Compound; Symmetry; Case; Functional; Remark; Result; experimental value
Cu2NF; P-4m2; -; revPBE; -; "mean density of states in a window of roughly ±0.2 eV centred on E_F 0.340 states/eV per atom; ⟨v_F⟩ 3.333 10⁵ m/s; Hill shear modulus 12.33 GPa; Young's modulus (Voigt–Reuss–Hill average) 35.36 GPa; C11 128.1 GPa; C12 44.33 GPa"; -
In2Al3As5; R3m; -; PET-OMat-S (machine-learned potential); -; lowest optical-branch frequency at the BZ center (negative for an imaginary mode) 34.91 cm-1; -
CaRuO3; Pm-3m; using the SrRuO3 cell parameters; DFT (PBE); -; "mean NN distance 2.152 angstrom; average distance from the Ca site to its 12 nearest neighbors 2.810 angstrom"; -
MnGeO4; Cmmm; -; hybrid DFT (HSE06); not the ground state; total magnetic moment per atom 0.50 μ_B/atom; -
In2GaAlAs3P; Cm; +2.4% equibiaxial strain in (001); PBE+D3; -; harmonic average of the effective mass of holes over crystal directions 0.090 m0; -
MgZn3O4; Cc; -3% equibiaxial strain in (001); DFT-LDA; -; average electron effective mass 0.23 m0; -
VO2; Fd-3m; -; DFT (r2SCAN); doubtful: two programs disagree under PBEsol; calculated E_gap 0.00 eV; VO2 (P21/c): band gap = 0.6 eV
InN; -; -; DFT (PBEsol); -; volume 15.5 Å³ per atom; volume = 15.39 Å³/atom (diffraction)
Ta3NiSi4; Pm; -4.5% equibiaxial strain in (001); DFT (PBEsol); doubtful: the average over energy may be far from the value at the Fermi level itself, and can even change the other way; mean density of states in a window of roughly ±0.2 eV centred on E_F 0.370 states/eV per atom; -
KInS2; R-3m; -; DFT (r2SCAN); -; "density ρ 3.771 g cm⁻³; mean NN distance 2.789 angstrom; a-axis length 3.901 angstrom; c-axis lattice parameter 21.86 angstrom; average distance from the K site to its 6 nearest neighbors 3.159 angstrom"; a = 3.875, c = 21.794 Å (α-NaFeO2 type, 298 K)
La2CoNiO6; R-3; -; PBE+U; -; total magnetic moment per atom 0.30 μ_B/atom; -
CdHg3S3Te; Pmm2; -; MACE-MPA-0 (machine-learned potential); -; ΔH_f -0.08 eV per atom; -
brookite TiO2; -; +3% equibiaxial strain in (100); DFT (PBE); -; lowest optical-branch frequency at the BZ center (negative for an imaginary mode) 68.97 cm-1; -
Ti2MoNbRu4; Pmmm; -3.6% equibiaxial strain in (100); DFT-LDA; -; calculated E_gap 0.00 eV; -
CaSrNF; R3m; +0.5% equibiaxial strain in (0001); DFT (PBEsol); -; "ΔE vs. the undeformed cell 0.292 meV per atom; avg. in-plane stress (+ = tension) 0.752 GPa"; -
BiSbSeTe2; R3m; -; PBE+D3; -; volume 31.6 Å³ per atom; -
LiNiO2; C2/m; -; MACE-MPA-0 (machine-learned potential); -; volume 8.8 Å³ per atom; -
Cd4S3Te; P3m1; -; DFT (PBEsol); -; "Hill shear modulus 15.25 GPa; Young's modulus (Voigt–Reuss–Hill average) 41.84 GPa; C11 76.22 GPa; C12 46.78 GPa; C13 38.92 GPa; C33 86.78 GPa"; -
Ge3Si; R-3m; +1% equibiaxial strain in (0001); Tersoff (force field); without LO-TO splitting; highest-frequency Γ mode without LO–TO splitting 494 cm-1; -
PbSnOBr2; Immm; -; DFT (PBEsol); -; volume 25.2 Å³ per atom; -
WMo7N8; P-6m2; -2% uniaxial strain along [1-100]; DFT (r2SCAN); doubtful: the average over energy may be far from the value at the Fermi level itself, and can even change the other way; mean density of states in a window of roughly ±0.4 eV centred on E_F 0.356 states/eV per atom; -
Pb3HfZr2O9; P3m1; -; DFT (PBEsol); without LO-TO splitting; highest-frequency Γ mode without LO–TO splitting 783 cm-1; -
cubic BAs; F-43m; -; rev-vdW-DF2; -; "Hill shear modulus 124.1 GPa; Young's modulus (Voigt–Reuss–Hill average) 282.5 GPa; C11 263.2 GPa; C12 63.51 GPa; C44 143.6 GPa"; shear modulus = 128 GPa (zincblende, single crystal, averaged), Young's modulus = 388 GPa (cubic, single crystal), C11 = 285 GPa (cubic, single crystal, 298 K), C12 = 79.5 GPa (zinc blende, single crystal, from C11 and literature bulk modulus), C44 = 173 GPa (single crystal, 295 K, picosecond interferometry)
Pb2SO5; C2/m; +2% equibiaxial strain in (001); PW91; -; calculated E_g^dir 3.209 eV; -
Ge2Sn3; R-3m; -; DFT (r2SCAN); -; volume 30.1 Å³ per atom; -
Cd2HgSe3; P3m1; -; DFT (PBE); doubtful; "Hill shear modulus 13.07 GPa; Young's modulus (Voigt–Reuss–Hill average) 35.73 GPa; C11 66.21 GPa; C12 37.54 GPa; C13 30.28 GPa; C33 72.60 GPa"; -
Cr5PtNi4; P4/mmm; -; DFT (PBEsol); -; total magnetic moment per atom 0.18 μ_B/atom; -
Si4Ge2As3P3; -; nanosheet; DFT (PBE); -; ΔH_f -0.08 eV per atom; -
In3Ga2AlSb6; Cm; -; HSE03; -; calculated E_gap 0.46 eV; -
Nb2S5; C2; -; DFT (PBE); -; ΔE (vs. C2/m phase) -37.25 meV per atom; -
Ga3Al2As5; I-4m2; -; GFN1-xTB (tight binding); -; volume 23.1 Å³ per atom; -
Ba2CuMoSe6; I4/m; -; PET-OMat-S (machine-learned potential); -; bulk elastic modulus 45 GPa; -